DFT results

GeSiCSn in P3m1 by PBEsol -> a-axis lattice constant 3.703 Å, unit-cell edge length c 6.172 Å, calculated density 5.243 g/cm³, nearest-neighbor distance averaged over all atoms 2.099 Å, smallest interatomic separation 1.905 Å
ZrTi2Ga4 in I4/mmm, Hf substituting for Zr, 1 in 4 by PBEsol -> a-axis lattice constant 6.485 Å, unit-cell edge length c 5.381 Å, average nearest-neighbor distance at the 4-coordinate dopant site 2.781 Å, atomic volume change ΔΩ/Ω0 -0.207 %
In2GaN3 in P3m1 by LDA -> a-axis lattice constant 3.386 Å, unit-cell edge length c 16.62 Å
ZrFePdSi2 in I-4m2 by PBE -> a-axis lattice constant 3.860 Å, unit-cell edge length c 9.966 Å
HfZrN2 in P-3m1 by PBEsol -> a-axis lattice constant 3.198 Å, unit-cell edge length c 15.67 Å
MnZnSe2 in R3m, Cr_Mn defect (site 2 of 2), 12.5% Cr-doped by PBE -> a-axis lattice constant 4.078 Å, unit-cell edge length c 40.42 Å, average nearest-neighbor distance at the 4-coordinate dopant site 2.511 Å, atomic volume change ΔΩ/Ω0 -1.878 %
Ni8Ge5Si3 in Pm, Cu_Ge defect (site 5 of 5), substitution level 1/10 by PBE -> a-axis lattice constant 5.387 Å, b 3.323 Å, unit-cell edge length c 11.68 Å, average nearest-neighbor distance at the 6-coordinate dopant site 2.490 Å, atomic volume change ΔΩ/Ω0 -0.676 %
Mn3Al in Fm-3m by PBE (remark: not the ground state; doubtful: the run may have ended in a false, metastable or unconverged electronic or spin state) -> a-axis lattice constant 5.712 Å, calculated density 6.837 g/cm³, nearest-neighbor distance averaged over all atoms 2.473 Å, smallest interatomic separation 2.473 Å [observed: Mn3Al (Fm-3m): a = 5.79 Å (film, 50 nm, X-ray diffraction)]
AgCl in F-43m by r2SCAN -> a-axis lattice constant 5.988 Å, calculated density 4.435 g/cm³, nearest-neighbor distance averaged over all atoms 2.593 Å, average distance between Cl and its 4 nearest neighbours 2.593 Å [observed: AgCl (Fm-3m): density = 5.56 g/cm³ (single crystal, 293 K)]
K5Cl3Br2 in C2/m by PBE -> a-axis lattice constant 15.26 Å, b 4.605 Å, unit-cell edge length c 11.29 Å
Y4Sb2S3 in P-6m2 by r2SCAN -> a-axis lattice constant 8.437 Å, unit-cell edge length c 4.033 Å
Hf3Zr2S10 in C2/m by PBE+D3(BJ) -> a-axis lattice constant 31.31 Å, b 3.618 Å, unit-cell edge length c 5.737 Å, calculated density 5.308 g/cm³, nearest-neighbor distance averaged over all atoms 2.544 Å, conventional-cell β 90.02 °